Calculated properties

Compound, Symmetry, Case, Functional, Result, experiment
zinc-blende ZnSe, -, (001) in-plane biaxial strain of -1.5%, HSE06@PBE, calculated band gap 2.38 eV, ZnSe (F-43m): band gap = 2.7 eV (p-type)
β-Sn, I41/amd, -, revPBE, density of states within about 0.2 eV of the Fermi level 0.456 states/eV per atom; mean Fermi velocity 13.15 10⁵ m/s, -
rock-salt HfC, -, -, r²SCAN, electron-phonon coupling constant λ 0.189; electrons' mean free path at 300 K 24.80 nm, -
rhombohedral NbKO3, R3m, 4 GPa, PBEsol, lowest optical phonon at the zone centre (negative if imaginary) 165.4 cm⁻¹; mean lattice thermal conductivity at 300 K 9.401 W/(m K); lattice thermal conductivity across the c axis at 300 K 9.347 W/(m K); lattice thermal conductivity along the c axis at 300 K 9.509 W/(m K); mean lattice thermal conductivity at 300 K with a single isotope of each element 9.457 W/(m K), "NbKO3 (orthorhombic, Amm2) at ambient pressure: thermal conductivity = 4 W/(m K)"
hcp Cd, P63/mmc, 4 GPa, r²SCAN, density of states within about 0.2 eV of the Fermi level 0.232 states/eV per atom; mean Fermi velocity 12.96 10⁵ m/s, -
ordered GeS0.5Te0.5, R3m, -, rev-vdW-DF2, elastic Debye temperature 247.9 K, -
TiMoGe, R3m, -, RPBE, density of states within about 0.2 eV of the Fermi level 0.919 states/eV per atom; mean Fermi velocity 1.779 10⁵ m/s, -
Mg2CaAs2, P-3m1, -, PET-OMAD-S (machine-learned potential), volume 22.9 Å³/atom, volume = 23.26 Å³/atom (diffraction)
CaC2-I, I4/mmm, +1.5% uniaxial strain along [110], r²SCAN, lattice constant a 3.897 Å; lattice constant c 6.400 Å; density 2.191 g/cm³; mean distance to the nearest neighbour 1.694 Å; shortest distance from C to its first shell of neighbours 1.254 Å; longest distance from C to its first shell of neighbours 1.254 Å, "unstrained CaC2 (I4/mmm): a = 3.89, c = 6.38 Å; unstrained CaC2 (tetragonal, I4/mmm): density = 2.22 g/cm³ (298 K)"
4H-Ag, -, "under biaxial strain of -4.5% in the (0001) plane, other dimensions fixed", PBEsol, phonon-limited resistivity at 300 K 1.4 μΩ cm, unstrained Ag (Fm-3m): resistivity = 1.59 μΩ cm (bulk)
Zn2STe, P-4m2, +1.5% biaxial strain in the (001) plane, Stillinger-Weber (force field), "energy relative to the unstrained cell 4.140 meV/atom; mean in-plane stress, positive in tension 1.766 GPa", -
SiC, P3m1, 2.5 GPa, PBEsol, lowest optical phonon at the zone centre (negative if imaginary) 163.3 cm⁻¹; mean lattice thermal conductivity at 300 K 435.0 W/(m K); lattice thermal conductivity across the c axis at 300 K 467.4 W/(m K); lattice thermal conductivity along the c axis at 300 K 370.3 W/(m K); mean lattice thermal conductivity at 300 K with a single isotope of each element 494.2 W/(m K), "SiC (4H, P63mc) at ambient pressure: thermal conductivity = 345 W/(m K) (single crystal, along c, 300 K, semi-insulating); SiC (phase not stated) at ambient pressure: thermal conductivity = 4.9 W/(cm K) (approximate); SiC (α, P63mc) at ambient pressure: thermal conductivity = 490 W/(m K) (in the basal plane)"
fcc La, Fm-3m, -, PET-OMAD-S (machine-learned potential), volume 33.8 Å³/atom, volume = 37.13 Å³/atom (diffraction)
Bi2O2Se, I4/mmm, (001) in-plane biaxial strain of +1.5%, PET-OMAD-S (machine-learned potential), volume 18.7 Å³/atom, unstrained Bi2O2Se (I4/mmm): volume = 18.49 Å³/atom (diffraction)
zinc-blende GaAs, F-43m, +2.4% uniaxial strain along [110], PET-OMat-S (machine-learned potential), mean lattice thermal conductivity at 300 K 29.60 W/(m K); mean lattice thermal conductivity at 300 K with a single isotope of each element 30.19 W/(m K), unstrained GaAs (F-43m): thermal conductivity = 48 W/(m K)
rock-salt BaO, -, 6 GPa, LDA, shear modulus (Hill average) 43.82 GPa; Young's modulus (Hill average) 116.5 GPa; elastic constant C11 212.0 GPa; elastic constant C12 63.94 GPa; elastic constant C44 30.41 GPa, "BaO (Fm-3m) at ambient pressure: C11 = 126.1 GPa (experimental value quoted from Madelung's handbook), C12 = 48.1 GPa (single crystal, 293 K, ultrasonic), C44 = 34 GPa (single crystal, single-crystal ultrasonics); BaO (cubic, Fm-3m) at ambient pressure: shear modulus = 36 GPa (single crystal, 298 K, Hill average from single-crystal moduli)"